DFT-r2SCAN predicts that InB2N2P [P3m1] (remark: without LO-TO splitting) has a top zone-centre optical mode of 978 cm⁻¹.
DFT-r2SCAN predicts that Ge₂Si [Imm2] (remark: without LO-TO splitting) has a top zone-centre optical mode of 412 cm⁻¹.
DFT-PBE gives Pb2TiMoO6 [Fm-3m] (on the lattice of Ba2TiMoO6) (remark: doubtful) a spin polarisation in the vicinity of the Fermi level of 22.45 % and a highest spin magnetic moment among all atomic sites of 0.537 μ_B.
SCAN gives Ru₂IrNiSi₈ [P2/m] a mean density of states in a window of roughly ±0.4 eV centred on EF of 0.401 states/eV per atom.
DFT-PBEsol gives CuCo2O4 [R3m] (+1% uniaxial strain along [0001]) an average volume per atom of 9.3 Å3/atom.
PBE+D3(BJ) gives beta-LiPb an average volume per atom of 21.2 Å3/atom. In experiments on it, the volume is 21.84 Å³/atom (diffraction).
PET-MAD-S 1.6 (machine-learned potential) predicts that ZrNbN₂ [I4₁/amd] has an average volume per atom of 11.5 Å3/atom.
GLLB-SC predicts that ordered Ge₀.₅Si₀.₅O₂ [C222₁] (+2% strain applied along the [001] axis) has a reciprocal of the direction-averaged inverse hole effective mass of 2.922 m_0.
PW91 gives TiCoCuAl [P4mm] ((001)-plane biaxial strain: +1.6%) a computed electronic band gap of 0.00 eV.
PBE+D3(BJ) predicts that CdSnO₂ [I4mm] has an E_f of -1.21 eV per atom.
DFT-PBEsol predicts that an atomically thin sheet of ordered W₀.₅Mo₀.₅Te₂ (in-plane uniaxial ε = -1.5%, ⊥ shortest lattice translation) has an E_vac − E_CBM of 3.62 eV.
MACE-MPA-0 (machine-learned potential) predicts that Ba₃RhSbO₇ [I4mm] (remark: without LO-TO splitting) has a top zone-centre optical mode of 590 cm⁻¹.
DFT (LDA) predicts that ordered In₀.₇₅Ga₀.₂₅Te₀.₅Se₀.₅ [P3m1] (-0.5% strain applied along the [11̄00] axis) has an average volume per atom of 30.3 Å3/atom.
DFT (LDA) gives SnZr₅N₈ [R3̄m] (remark: doubtful: it includes the strain energy of another functional's geometry) an E_f of -1.50 eV per atom.
PBE+D3(BJ) predicts that rhombohedral bismuth triselenide ((0001)-plane biaxial strain: -1%) has a strain perpendicular to the (0001) plane of 1.056 %.
DFT-PBEsol gives ordered BaZr₀.₅Ti₀.₅O₃ [P4/mmm] (P = 6 GPa) an a-axis length of 4.055 Å, a cell length c of 8.042 Å, a mass density of 6.402 g cm⁻³, an average nearest-neighbor distance of 2.149 Å, a minimum first-shell distance around Ba of 2.800 Å and a longest Ba–neighbour distance in the first coordination sphere of 2.911 Å.